crystal	symmetry	case	experiment	method	remark	result
Co4HfNbSi4	Cmmm	-	-	PET-OMat-S (machine-learned potential)	without LO-TO splitting	maximum zone-center phonon frequency (no LO-TO splitting) 516 cm⁻¹
trigonal MgCdSSe	P3m1	-1.6% isotropic strain within the (10-10) plane	-	DFT (r2SCAN)	without LO-TO splitting	maximum zone-center phonon frequency (no LO-TO splitting) 314 cm⁻¹
FeCoNi	I4mm	+2% biaxial strain in the (100) plane, other dimensions held	unstrained Fe0.3333Co0.3333Ni0.3333 (alloy, Fm-3m): saturation moment per atom 1.7 μB (5 K, SQUID magnetometry)	DFT-PBEsol	-	magnetic moment 1.7 μB/atom
orthorhombic RbAuSe	Cmcm	+2.4% isotropic strain within the (100) plane	-	DFT-PBEsol	-	CBM effective mass 0.40 m0
cubic iron	Im-3m	-	bulk modulus 172 GPa (polycrystal, 298 K)	DFT (LDA)	-	compression modulus 248 GPa
cubic Fe7Co	Im-3m	-	-	DFT-PBE	-	ΔHf 0.0 eV/atom
WMoO4	Cmmm	at 8 GPa	-	r2SCAN+rVV10	-	average DOS within approximately ±0.2 eV of the Fermi level 0.257 states/eV per atom
orthorhombic NaRb3H4	Pmmm	-	-	DFT (r2SCAN)	doubtful	orientationally averaged effective hole mass (harmonic average) 0.904 m0